First-principles data

Formula, Symmetry, Case, Functional, Remark, Atomic volume [Å³/atom], expt.
PMCA Cu2S4SnZn, -, -3.6% biaxial strain parallel to (001), DFT-LDA, -, 18.3, "unstrained Cu2S4SnZn (I-4): volume 20.02 Å³/atom (293 K, diffraction)"
Ta2TiSi2C5, P3m1, -3% biaxial strain in the (11-20) plane, PET-OMAD-S (machine-learned potential), -, 11.9, -
Ga2Si2Sr, P-3m1, -, r²SCAN+rVV10, -, 22.2, -
Cs2KLaF6, Fm-3m, -, DFT (PBEsol), -, 22.5, -
CuHf2V3, R-3m, -, DFT (PBEsol), -, 15.4, -
AgBiSr, I41md, 1 GPa, MACE-MPA-0 (machine-learned potential), -, 31.2, AgBiSr (P63/mmc) at ambient pressure: volume 29.10 Å³/atom (diffraction)
CdMg2O4Zn, I-42m, +1.6% biaxial strain parallel to (001), rev-vdW-DF2, -, 13.1, -
Nb2Rh3V, P4/mmm, -, r²SCAN+rVV10, -, 14.8, -
Cd2O6SbY, R3, -, SevenNet-0 (machine-learned potential), -, 13.7, -
Cu4FeS4, I-42m, uniaxially strained by +2% along [001], r2SCAN meta-GGA, -, 16.7, -
AlAsGaIn2Sb3, P1, -, DFT (PBEsol), -, 29.9, -
MnO3Pt, R-3, -, MACE-MPA-0 (machine-learned potential), -, 11.9, -
BaSrScSbO6, F-43m, -, MACE-MPA-0 (machine-learned potential), -, 13.9, -
Ga2Ir3Zn, P4/mmm, -, HSE12s, -, 13.6, -
B2GeMgO6, R-3, -, r2SCAN meta-GGA, -, 8.7, -
NbTi5, P6/mmm, -, DFT-LDA, -, 16.1, -
HgZnSSe, P63mc, -, Stillinger-Weber (force field), -, 24.0, -
F6MoSr, C2/m, -, r2SCAN meta-GGA, doubtful: it relaxed to a cell whose proportions differ from the given one's by over 8%, 14.1, -
Be2N3P, Cmc21, -, r2SCAN meta-GGA, -, 7.8, -
MoRu3, Pmm2, -, DFT (PBEsol), -, 13.8, -
Pd2PtSc, P4/mmm, -, DFT-LDA, -, 14.9, -
LuScB2O6, R-3, -0.5% uniaxial strain along [0001], PET-OMat-S (machine-learned potential), -, 10.8, -
Heusler GaNbRu2, Fm-3m, -, DFT (PBEsol), -, 14.4, -
C2Nb2TaW, P3m1, -, PET-OMAD-S (machine-learned potential), -, 13.4, -